Simulation summary

r2SCAN+D3(BJ) run on LaYAl2O6 in I-42m, #121, +1% (100) biaxial strain finished: volume = 10.6 Å³/atom
LDA run on Ti2GeSi3 in Aem2, on the lattice of W2GeSi3 finished: calculated band gap = 0.00 eV
PBEsol run on SrHF in F-43m finished: lattice constant a = 5.772 Å, density = 3.718 g/cm³, mean distance to the nearest neighbour = 2.499 Å
PBEsol run on Al6N5P in P3m1, #156 finished: density of states within about 0.4 eV of the Fermi level = 0.096 states/eV per atom
SevenNet-l3i5+D3(BJ) (machine-learned potential) run on marcasite-type RuAs2 in Pnnm, #58, +3% equibiaxial strain in (001), other strain components zero finished: lowest optical phonon at the zone centre (negative if imaginary) = 87.95 cm⁻¹
PET-MAD-S 1.6+D3(BJ) (machine-learned potential) run on trigonal Se in P3221, at 6 GPa finished: lowest optical phonon at the zone centre (negative if imaginary) = 145.0 cm⁻¹
r2SCAN run on W3ReO12 in Pmm2, #25 finished: energy of formation = -2.15 eV/atom
PET-MAD-S 1.6 (machine-learned potential) run on LuAlO3 in R3c, #161, +1.6% (0001) biaxial strain finished: energy relative to the unstrained cell = 7.699 meV/atom, mean in-plane stress, positive in tension = 7.587 GPa
PBE run on CoC2N2S2, ultrathin sheet, +3% in-plane uniaxial strain perpendicular to the shortest lattice vector finished: transverse strain in the plane = -0.648 %
SevenNet-0 (machine-learned potential) run on ordered Zr0.5Hf0.5SnO4 in I-4, #82 (remark: without LO-TO splitting) finished: top optical phonon = 690 cm-1
PBEsol run on Ge2SeTe in P4/mmm, at 0.5 GPa (remark: without LO-TO splitting) finished: top optical phonon = 107 cm-1
PBEsol run on ScCu2GaO4 in P312, #149 finished: hole mass (harmonic mean over directions) = 2.869 m_e
HSE06@PBE run on ZrSiC2 in P3m1, #156, -1.6% (0001) biaxial strain finished: calculated band gap = 1.54 eV
LDA+SOC run on PdAg2Sn in Fm-3m finished: density of states within about 0.2 eV of the Fermi level = 0.368 states/eV per atom, mean Fermi velocity = 8.672 10⁵ m/s
PBE run on cubic SrMoO3 in Pm-3m finished: density = 6.029 g/cm³, mean distance to the nearest neighbour = 2.163 Å, lattice constant a = 3.996 Å, mean distance from the Sr site to its 12 nearest neighbours = 2.825 Å; vs experiment: density 6.12 g/cm³ (perovskite, from unit-cell volume), a = 3.975 Å (perovskite)
revPBE+D3(BJ) run on paraguanajuatite (Bi2Se3), +1% (0001) biaxial strain finished: calculated band gap = 0.16 eV; vs experiment: unstrained Bi2Se3 (rhombohedral tetradymite, R-3m): band gap 0.22 eV (10 K, luminescence)
PBEsol run on Li2O in Fm-3m, #225 finished: lattice constant a = 4.586 Å, density = 2.058 g/cm³, mean distance to the nearest neighbour = 1.986 Å, shortest distance from O to its first shell of neighbours = 1.986 Å, longest distance from O to its first shell of neighbours = 1.986 Å; vs experiment: a = 4.628 Å (antifluorite), density 2.013 g/cm³ (given as specific gravity)
PBEsol run on ordered Hf0.25Ti0.25Zr0.5O2 in I-42m, #121 finished: calculated band gap = 3.47 eV
PW91 run on NaSr2NbS6 in Fm-3m, #225 finished: density of states within about 0.2 eV of the Fermi level = 0.783 states/eV per atom
PBEsol run on Nb2WCrN4 in Amm2, #38, +2% equibiaxial strain in (001), other strain components zero finished: net moment = 0.20 μB/atom
PET-OMat-S (machine-learned potential) run on PdPtNi6 in P4/mmm, #123, under +3.38% shear between [001] and [110] finished: energy relative to the unstrained cell = 4.867 meV/atom, shear stress = 3.836 GPa
SevenNet-l3i5+D3(BJ) (machine-learned potential) run on CdSnO2 in P4mm, #99, at 2 GPa finished: elastic constant C11 = 45.55 GPa, elastic constant C12 = 53.14 GPa, elastic constant C13 = 31.83 GPa, elastic constant C33 = 80.87 GPa, elastic constant C44 = -5.52 GPa
LDA run on AlN, -1.6% strain applied along the [0001] axis finished: volume = 10.2 Å³/atom; vs experiment: unstrained AlN (P63mc): volume 10.43 Å³/atom (diffraction)
PBE run on Sn4P3 in R-3m, #166, uniaxial [11-20] strain of +1.5%, laterally clamped finished: mean distance to the nearest neighbour = 2.738 Å, shortest distance from Sn to its first shell of neighbours = 2.691 Å, longest distance from Sn to its first shell of neighbours = 3.004 Å